2H-gallium monophosphide, strained +3% in shear between [1$\bar{1}$00] and [0001]
functional: B1WC
theoretical smallest direct gap: 2.158 eV
lab value: GaP (P63mc): band gap 2.19 eV (nanostructure, film, 10 K, photoluminescence excitation)

BiSbSTe$_{2}$ (#8)
functional: DFT (PBEsol)
lattice constant a: 18.81 Å
lattice constant b: 4.198 Å
lattice constant c: 7.543 Å
density: 6.953 g/cm³
mean distance to the nearest neighbour: 2.802 Å
β of the conventional cell: 97.61 °

V$_{2}$CrTe$_{4}$ (#8)
functional: DFT (PBEsol)
remark: doubtful: a reported test of magnetic order or of stability may not show what is said of it
net magnetic moment: 0.49 μB/atom

Sb$_{4}$S$_{3}$Se$_{2}$Te (#156), -1.5% axial strain in the [1$\bar{1}$00] direction
functional: HSE06+D3
lattice constant a: 3.935 Å
lattice constant c: 19.75 Å
density: 5.393 g/cm³
mean distance to the nearest neighbour: 2.761 Å
shortest distance from S to its first shell of neighbours: 2.618 Å
longest distance from S to its first shell of neighbours: 2.901 Å

Hf$_{2}$ZnMgIr$_{4}$ (#139)
functional: r2SCAN meta-GGA
formation energy: -0.86 eV/atom

Hf$_{2}$Al$_{2}$O$_{7}$ (#12)
functional: evGW0@PBEsol
theoretical band gap: 5.74 eV

Ca3GeO (Imma), +1% uniaxial strain along [100]
functional: r2SCAN+D3(BJ)-ATM
theoretical smallest direct gap: 0.337 eV
lab value: unstrained Ca3GeO (Imma): band gap 0.8 eV (powder, diffuse reflectance)

potassium dititanate (#12)
functional: PBEsol+U
theoretical band gap: 3.69 eV